First-principles data

Formula & Space group & Case & Theory & Remark & Result & experiment \\
\hline
Al$_2$AsP & R3m, #160 & (11$\bar{2}$0) in-plane biaxial strain of +1% & PBE0 & - & theoretical band gap 2.59 eV & - \\
L12 NbRh$_3$ & - & - & PBEsol+SOC & doubtful: it includes the strain energy of another functional's geometry & enthalpy of formation -0.51 eV atom⁻¹ & - \\
NbSbO$_5$ & Cc, #9 & - & SevenNet-l3i5 (machine-learned potential) & without LO-TO splitting & highest optical phonon frequency at Γ 889 cm-1 & - \\
zinc tin arsenide & I$\bar{4}$2d, #122 & same cell size and shape as ZnGeAs$_2$ & WC & - & incompressibility 100 GPa & - \\
gallium & Cmce, #64 & +0.8% axial strain in the [010] direction & DFT (PBE) & - & average DOS within approximately ±0.2 eV of the Fermi level 0.199 states/eV per atom & - \\
PdFe$_2$ & Fmmm, #69 & same cell size and shape as MnFe$_2$ & DFT (PBEsol) & - & average DOS within approximately ±0.2 eV of the Fermi level 0.985 states/eV per atom; mean Fermi velocity ⟨v$_F$⟩ 3.788 10⁵ m/s; spin polarization near the Fermi level 4.97 %; maximum spin magnetic moment on a single atom 2.360 μB & - \\
sylvanite (AuAgTe$_4$) & - & (100) in-plane biaxial strain of -1.5% & PBE+D3(BJ) & - & mean in-plane stress (negative in compression) -1.188 GPa & - \\
lithium chloride & P6$_3$mc, #186 & - & DFT (PBEsol) & - & cell length a 3.883 Å; length of lattice vector c 6.170 Å; mass per unit volume 1.747 g/cm^3; mean nearest-neighbour distance 2.356 Å & LiCl (Fm-3m): density = 2.1 g/cm³ (given as relative density); LiCl (P63mc): a = 3.852, c = 6.118 Å (film, 223 K, powder X-ray diffraction) \\
Ni$_3$Ag$_3$In$_2$ & Pm, #6 & - & AM05 & doubtful: it includes the strain energy of another functional's geometry & enthalpy of formation 0.03 eV atom⁻¹ & - \\
TlCoAlF$_6$ & P321, #150 & - & DFT (r2SCAN) & - & maximum spin magnetic moment on a single atom 2.790 μB & - \\
LaFe5Ga & Pnma & - & DFT (PBE) & - & net magnetization 1.49 μB/atom & - \\
Si3Ge2Sn & P3m1 & - & GFN1-xTB (tight binding) & - & lowest zone-center optical phonon frequency (negative if imaginary) 21.29 cm-1 & - \\
TaZrSi$_2$ & R$\bar{3}$m, #166 & - & MACE-MPA-0 (machine-learned potential) & - & atomic volume 17.9 Å³/atom & - \\
ZnAl$_6$SnN$_8$ & Pm, #6 & - & SevenNet-l3i5 (machine-learned potential) & - & atomic volume 11.4 Å³/atom & - \\
HfNbN$_2$ & P$\bar{6}$m2, #187 & - & DFT (PBEsol) & - & enthalpy of formation -1.48 eV atom⁻¹ & - \\
MgCr$_3$O$_7$ & R$\bar{3}$, #148 & - & DFT (r2SCAN) & - & net magnetization 0.55 μB/atom & - \\
V$_2$CN & P4/mmm, #123 & (110) in-plane biaxial strain of -0.8% & GFN1-xTB (tight binding) & - & atomic volume 8.4 Å³/atom & - \\
Ga2TeSe & P63mc & - & DFT-LDA & - & atomic volume 26.2 Å³/atom & - \\
HfWO$_5$ & Pm, #6 & (100) in-plane biaxial strain of +1.5% & DFT (PBE) & - & mean in-plane stress (negative in compression) 3.052 GPa & - \\
In$_4$P$_2$AsSb & P$\bar{4}$m2, #115 & 4 GPa & GFN1-xTB (tight binding) & - & lowest zone-center optical phonon frequency (negative if imaginary) -43.50 cm-1 & - \\
NaBO2 & P21/c & - & DFT (r2SCAN) & - & mass per unit volume 2.154 g/cm^3; mean nearest-neighbour distance 1.582 Å; cell length a 6.147 Å; b 4.471 Å; β (conventional cell) 108.1 °; Na-site bond length averaged over the 4 nearest neighbours 2.290 Å & NaBO2 (hexagonal, R-3c): density = 2.46 g/cm³ (293 K) \\
L10 iron palladium & - & - & DFT-LDA & - & atomic volume 12.8 Å³/atom & - \\
TiWAs$_2$ & Imm2, #44 & +1% biaxial strain in (010), no Poisson relaxation & optB88-vdW & - & strain energy per atom 3.475 meV per atom; mean in-plane stress (negative in compression) 3.253 GPa & - \\
rock-salt lead telluride & Fm$\bar{3}$m, #225 & - & DFT-LDA & - & atomic volume 32.2 Å³/atom & volume = 33.36 Å³/atom (120 K, diffraction) \\
Cd$_3$ZnSe$_4$ & Cm, #8 & +2% biaxial strain in (010), no Poisson relaxation & HSE06@PBE & - & theoretical band gap 1.39 eV & - \\
Co$_2$SSb$_2$O & Pm, #6 & (010) in-plane biaxial strain of -0.75% & DFT (PBEsol) & doubtful & average DOS within approximately ±0.2 eV of the Fermi level 0.235 states/eV per atom & - \\
ZrTi$_3$MoN$_5$ & R3m, #160 & - & RPBE & doubtful: it includes the strain energy of another functional's geometry & enthalpy of formation -1.38 eV atom⁻¹ & - \\
SiO2 & P6222 & - & SevenNet-l3i5 (machine-learned potential) & - & enthalpy of formation -2.79 eV atom⁻¹ & SiO2 (phase not stated): formation enthalpy = -910.9 kJ/mol (298.15 K, solid) \\
LiHgSi$_{12}$ & P6/mmm, #191 & - & DFT (PBE) & doubtful & length of lattice vector c 10.67 Å & - \\
La$_2$FeAlO$_6$ & P4/mmm, #123 & - & CHGNet 0.3.0 (machine-learned potential) & - & C$_{44}$ 81.12 GPa; isotropic Poisson ratio (VRH) 0.299; longitudinal sound speed in the polycrystalline material 6.557 km/s; polycrystalline shear wave velocity 3.510 km/s; Θ$_D$ (elastic) 514.6 K & - \\
Cs$_2$CdPbBr$_6$ & Fm$\bar{3}$m, #225 & (001) in-plane biaxial strain of +2% & DFT (PBEsol) & - & electron effective mass 0.26 m_0 & - \\
In2SbBi & P4mm & - & PBE+D3(BJ) & - & cell length a 4.870 Å; length of lattice vector c 4.817 Å; mass per unit volume 8.146 g/cm^3; mean nearest-neighbour distance 3.064 Å & - \\